At the GFN1-xTB (tight binding) level, W2Mo2S7Se (P3m1) (+1% biaxial strain in the (0001) plane) (remark: doubtful: it relaxed to a cell whose proportions differ from the given one's by over 8%) shows a mean atomic volume of 17.8 Å3/atom. At the DFT (LDA) level, AuTlO2 (gold thallium oxide) (P4mm) shows a mean atomic volume of 14.3 Å3/atom. According to DFT-PBE, HfTi2N3 (hafnium titanium nitride) (C2/m) has a mean atomic volume of 10.4 Å3/atom. According to DFT-PBEsol, In2AlSb3 (I-4m2) (-0.5% biaxial strain in the (001) plane) has a mean atomic volume of 32.6 Å3/atom. At the PET-MAD-S 1.6 (machine-learned potential) level, vacancy-ordered double perovskite Cs2SnCl6 (Fm-3m) shows a mean atomic volume of 31.9 Å3/atom. In the lab, it shows a volume of 30.97 Å³/atom (diffraction). At the PET-OMAD-S (machine-learned potential) level, zinc-blende SiC (+0.75% biaxial strain parallel to (110)) shows a mean atomic volume of 10.5 Å3/atom. Experiment gives unstrained SiC (F-43m) a volume of 10.35 Å³/atom (diffraction). According to DFT (LDA), Zr3N (zirconium nitride) (P6_322) has a mean atomic volume of 17.4 Å3/atom. According to MACE-MPA-0 (machine-learned potential), Pd2CoNi (P3m1) has a mean atomic volume of 13.4 Å3/atom. At the vdW-DF-cx level, BP (P6_3/mmc) (+0.5% [1-100] uniaxial strain) shows a mean atomic volume of 15.8 Å3/atom. As measured, unstrained BP (F-43m) has a volume of 11.77 Å³/atom (diffraction). At the DFT-PBEsol level, beta-Nb2N (P-31m) shows a mean atomic volume of 13.2 Å3/atom. At the MACE-MPA-0 (machine-learned potential) level, the Hg-Ti-Pt compound HgTiPt2 (Fm-3m) shows a mean atomic volume of 17.2 Å3/atom. At the DFT-PBEsol level, Y4BiAsO4 (C2/m) (-1.5% [010] uniaxial strain) shows a mean atomic volume of 18.6 Å3/atom. According to PET-OMat-S (machine-learned potential), δ-MoN (P63mc) (+2% biaxial strain in the (0001) plane) has a mean atomic volume of 10.4 Å3/atom. Experimentally, unstrained MoN (P63mc) has a volume of 10.01 Å³/atom (diffraction). At the DFT-PBEsol level, CsAuTe (cesium gold telluride) (Pmma) (-3.6% biaxial strain parallel to (001)) shows a mean atomic volume of 37.1 Å3/atom. Measurements on unstrained CsAuTe (Pmma) find a volume of 39.55 Å³/atom (diffraction). According to DFT-PBEsol, Rh5B4 (rhodium boride) (P6_3/mmc) (-0.5% [11-20] uniaxial strain) has a mean atomic volume of 10.7 Å3/atom. When unstrained Rh5B4 (P63/mmc) is measured, the volume is 10.72 Å³/atom (diffraction). At the DFT-r2SCAN level, Cd4HfSnO8 (P2/m) (at 7.5 GPa) shows a mean atomic volume of 12.3 Å3/atom. According to DFT-PBEsol, SnNbGe2 (tin niobium germanide) (P-4m2) has a mean atomic volume of 26.9 Å3/atom. At the SevenNet-0 (machine-learned potential) level, ScInN2 (scandium indium nitride) (P4/mmm) shows a mean atomic volume of 12.3 Å3/atom. At the MACE-MPA-0 (machine-learned potential) level, Ba2FeNbO6 (P4/mmm) (remark: not the ground state) shows a mean atomic volume of 14.0 Å3/atom. At the PET-OMat-S (machine-learned potential) level, FeNiO2 (iron nickel oxide) (Fd-3m) (remark: not the ground state) shows a mean atomic volume of 10.0 Å3/atom. At the DFT-PBEsol level, Zn2SeTe (P-4m2) shows a mean atomic volume of 25.1 Å3/atom. At the PET-OMAD-S (machine-learned potential) level, AgBS2 (I-42d) shows a mean atomic volume of 15.7 Å3/atom. According to DFT-PBEsol, CdHg2Zn3O6 (Cm) has a mean atomic volume of 14.1 Å3/atom. At the DFT-PBE level, WP (P-6m2) shows a mean atomic volume of 14.8 Å3/atom. In the lab, WP (Pnma) shows a volume of 14.39 Å³/atom (diffraction).